Computed values

Crystal  Symmetry  System  observed  Method  Calculated smallest direct gap [eV]
fluorite CdF2  Fm-3m  -1% uniaxial strain along [001]  unstrained CdF2 (Fm-3m): smallest direct gap = 8.7 eV  HSE06@PBE  5.643
rock-salt magnesium selenide  #225  -1.5% uniaxial deformation along [110]  unstrained MgSe (zinc blende, F-43m): band gap = 4.05 eV (300 K)  HSE06@PBE  3.576